Calculated properties

Compound, Symmetry, System, Functional, Volume [Å³ per atom], measured
ordered W0.5Mo0.5, Cmmm, (001)-plane biaxial strain: -4.5%, DFT (PBEsol), 14.7, -
SbGaSe2Te, Cm, [001] axis strained uniaxially by +1.2%, PBE+D3(BJ), 25.5, -
Sm2ZnVO6, P4/mmm, -, DFT (PBEsol), 11.3, -
ordered AlTa0.5Nb0.5O4, C222, pressurized to 3 GPa, PET-OMAD-S+D3(BJ) (machine-learned potential), 11.1, -
SnMoS4, P-6m2, +2% biaxial strain in the (0001) plane, PET-OMat-S+D3(BJ) (machine-learned potential), 20.2, -
Pd3Zn3Al2, Pmm2, at 12 GPa, PET-OMat-S (machine-learned potential), 13.6, -
rock-salt tin(II) telluride, Fm-3m, -, DFT (PBEsol), 30.9, volume 31.55 Å³/atom (diffraction)
TmFeB4, Pbam, -, DFT (PBE), 9.2, -